Simulation summary

Q: What does GGA-PBE give for V2W5N7 (space group Amm2, orthorhombic)?
A: The lattice constant a is 2.822 Å, the lattice constant b is 2.852 Å, the lattice constant c is 34.40 Å, the density is 13.42 g/cm³, the mean distance to the nearest neighbour is 2.152 Å and the shortest distance from V to its first shell of neighbours is 2.137 Å.

Q: What does GGA-PBEsol give for Hf2Ta3Nb2C7 (space group I4mm, tetragonal)?
A: The lattice constant a is 3.172 Å, the lattice constant c is 31.41 Å, the density is 12.29 g/cm³, the mean distance to the nearest neighbour is 2.220 Å, the shortest distance from Hf to its first shell of neighbours is 2.244 Å and the longest distance from Hf to its first shell of neighbours is 2.290 Å.

Q: What does GGA-PBE give for Ti3WSi8 (space group Amm2, orthorhombic)?
A: The lattice constant a is 7.158 Å, the lattice constant b is 3.526 Å, the lattice constant c is 13.60 Å, the density is 5.343 g/cm³, the mean distance to the nearest neighbour is 2.499 Å and the shortest distance from Ti to its first shell of neighbours is 2.561 Å.

Measurements on MoSSe (P3m1) find a = 3.25 Å (film, 1 layer, 13 K, STM height profile).
Q: What does PBE+D3(BJ) give for MoSSe (space group P3m1, trigonal) (biaxial ε∥ = +1.5%, (0001) plane)?
A: The lattice constant a is 3.259 Å, the lattice constant c is 24.66 Å, the density is 6.060 g/cm³, the mean distance to the nearest neighbour is 2.464 Å, the shortest distance from S to its first shell of neighbours is 2.415 Å and the longest distance from S to its first shell of neighbours is 2.426 Å.

In experiments on AlAsO4 (alarsite, P3121), the density is 3.32 g/cm³.
Task: estimate the GGA-PBEsol result for AlAsO4 (space group I-4, tetragonal).
Answer: lattice constant a 5.122 Å, lattice constant c 7.565 Å, density 2.776 g/cm³, mean distance to the nearest neighbour 1.706 Å, shortest distance from As to its first shell of neighbours 1.696 Å and longest distance from As to its first shell of neighbours 1.696 Å

Task: estimate the GGA-PBEsol result for Sr2RuSnO6 (space group I4/m) (+0.8% uniaxial strain along [001]).
Answer: lattice constant a 5.573 Å, lattice constant c 8.182 Å, density 6.417 g/cm³, mean distance to the nearest neighbour 2.111 Å, shortest distance from Sn to its first shell of neighbours 2.049 Å and longest distance from Sn to its first shell of neighbours 2.092 Å

Q: What does GGA-PBEsol give for Ca2CuFeO4 (space group P4/mmm, tetragonal)?
A: The lattice constant a is 3.820 Å, the lattice constant c is 6.359 Å, the density is 4.715 g/cm³, the mean distance to the nearest neighbour is 2.044 Å, the shortest distance from Ca to its first shell of neighbours is 2.444 Å and the longest distance from Ca to its first shell of neighbours is 2.527 Å.

Q: What does r²SCAN give for GeAs2S2Te2 (space group Cm, monoclinic) (external pressure of 4 GPa)?
A: The lattice constant a is 12.73 Å, the lattice constant b is 5.443 Å, the lattice constant c is 11.05 Å, the density is 5.297 g/cm³ and the mean distance to the nearest neighbour is 2.413 Å.

Q: What does GGA-PBEsol give for MgPdTe4 (space group P21/c, monoclinic) (biaxial ε∥ = -0.5%, (010) plane)?
A: The lattice constant a is 6.684 Å, the lattice constant b is 6.858 Å, the lattice constant c is 6.865 Å, the density is 6.766 g/cm³, the mean distance to the nearest neighbour is 2.730 Å and the shortest distance from Te to its first shell of neighbours is 2.662 Å.

Q: What does r²SCAN give for TiV4Si3 (space group I4/mcm)?
A: The lattice constant a is 9.508 Å, the lattice constant c is 4.685 Å, the density is 5.268 g/cm³ and the mean distance to the nearest neighbour is 2.456 Å.

Task: estimate the r²SCAN result for TiSi2O6 (space group C2, monoclinic) (-1% [010] uniaxial strain).
Answer: lattice constant a 9.334 Å, lattice constant b 4.863 Å, lattice constant c 5.632 Å, density 2.599 g/cm³, mean distance to the nearest neighbour 1.640 Å and shortest distance from Ti to its first shell of neighbours 1.807 Å

In the lab, unstrained GeSb4Te7 (P-3m1) shows a = 4.27, c = 23.84 Å (powder, X-ray diffraction). In the lab, unstrained GeSb4Te7 (trigonal, P-3m1) shows a density of 6.503 g/cm³ (calculated from lattice parameters).
Q: What does rev-vdW-DF2 give for hexagonal GeSb4Te7 (space group P-3m1, trigonal) (biaxial ε∥ = -0.5%, (0001) plane)?
A: The lattice constant a is 4.283 Å, the lattice constant c is 23.78 Å, the density is 6.387 g/cm³, the mean distance to the nearest neighbour is 3.027 Å, the shortest distance from Ge to its first shell of neighbours is 2.996 Å and the longest distance from Ge to its first shell of neighbours is 2.996 Å.

Q: What does GGA-PBEsol give for MgScGaSnN4 (space group Pm) (+1.2% biaxial strain in the (100) plane)?
A: The lattice constant a is 5.293 Å, the lattice constant b is 3.410 Å, the lattice constant c is 5.974 Å, the density is 4.832 g/cm³, the mean distance to the nearest neighbour is 2.020 Å and the shortest distance from N to its first shell of neighbours is 1.939 Å.

Q: What does GGA-PBEsol give for CaCdZn2O4 (space group Amm2, orthorhombic) (biaxial ε∥ = +3%, (010) plane)?
A: The lattice constant a is 3.537 Å, the lattice constant b is 7.609 Å, the lattice constant c is 8.917 Å, the density is 4.805 g/cm³, the mean distance to the nearest neighbour is 2.045 Å and the shortest distance from Zn to its first shell of neighbours is 1.989 Å.

Experimentally, unstrained TiCoSb (C1b half-Heusler, F-43m) has a = 5.883 Å (X-ray powder diffraction).
Task: estimate the GGA-PBE result for half-Heusler TiCoSb (biaxial ε∥ = +1.2%, (111) plane).
Answer: lattice constant a 5.918 Å, density 7.326 g/cm³, mean distance to the nearest neighbour 2.526 Å, shortest distance from Co to its first shell of neighbours 2.515 Å, longest distance from Co to its first shell of neighbours 2.578 Å and strain normal to the (111) plane -0.964 %

Q: What does GGA-PBEsol give for ordered Hf0.75Zr0.25O2 (space group I-42m, tetragonal)?
A: The lattice constant a is 5.036 Å, the lattice constant c is 10.29 Å, the density is 9.610 g/cm³, the mean distance to the nearest neighbour is 2.059 Å, the shortest distance from Hf to its first shell of neighbours is 2.054 Å and the longest distance from Hf to its first shell of neighbours is 2.059 Å.

Task: estimate the r²SCAN result for ordered Hg0.25Zn0.75Te (space group P3m1, trigonal) (biaxial ε∥ = +3%, (11-20) plane).
Answer: lattice constant a 4.464 Å, lattice constant c 14.95 Å, density 5.997 g/cm³, mean distance to the nearest neighbour 2.708 Å, shortest distance from Zn to its first shell of neighbours 2.687 Å and longest distance from Zn to its first shell of neighbours 2.732 Å

In the lab, TiPt (Pm-3m) shows a = 3.192 Å (diffraction).
Q: What does GGA-PBEsol give for B2 TiPt (space group Pm-3m)?
A: The lattice constant a is 3.139 Å, the density is 13.05 g/cm³ and the mean distance to the nearest neighbour is 2.718 Å.

Q: What does r²SCAN give for ordered NbAs0.375P0.625 (space group Cm, monoclinic) (biaxial ε∥ = +1%, (001) plane)?
A: The lattice constant a is 12.18 Å, the lattice constant b is 3.410 Å, the lattice constant c is 13.47 Å, the density is 6.953 g/cm³, the mean distance to the nearest neighbour is 2.564 Å and the shortest distance from Nb to its first shell of neighbours is 2.540 Å.

Task: estimate the PBE+D3(BJ) result for ordered Bi2S1.5Te1.5 (space group R3m, rhombohedral).
Answer: lattice constant a 4.187 Å, lattice constant c 57.62 Å, density 7.487 g/cm³ and mean distance to the nearest neighbour 2.953 Å

Q: What does GGA-PBE give for TaWMoN3 (space group R3)?
A: The lattice constant a is 5.030 Å, the lattice constant c is 8.612 Å, the density is 13.28 g/cm³, the mean distance to the nearest neighbour is 2.198 Å, the shortest distance from N to its first shell of neighbours is 2.195 Å and the longest distance from N to its first shell of neighbours is 2.216 Å.

Q: What does GGA-PBE give for Sc4In3N7 (space group R-3m, rhombohedral) (biaxial ε∥ = +1%, (0001) plane)?
A: The lattice constant a is 3.292 Å, the lattice constant c is 55.03 Å, the density is 6.003 g/cm³, the mean distance to the nearest neighbour is 2.292 Å, the shortest distance from In to its first shell of neighbours is 2.341 Å and the longest distance from In to its first shell of neighbours is 2.347 Å.

As measured, SrLuCuS3 (Cmcm) has a = 3.911, b = 12.95, c = 10.021 Å (powder XRD, on the paper's own axes).
Task: estimate the GGA-PBE result for SrLuCuS3 (space group Cmcm, orthorhombic).
Answer: lattice constant a 3.907 Å, lattice constant b 13.05 Å, lattice constant c 10.07 Å, density 5.464 g/cm³ and mean distance to the nearest neighbour 2.509 Å

Q: What does GGA-PBEsol give for Sb4P3I3 (space group Pm) (at 1 GPa)?
A: The lattice constant a is 11.47 Å, the lattice constant b is 3.912 Å, the lattice constant c is 12.35 Å, the density is 5.765 g/cm³, the mean distance to the nearest neighbour is 2.755 Å and the shortest distance from Sb to its first shell of neighbours is 2.566 Å.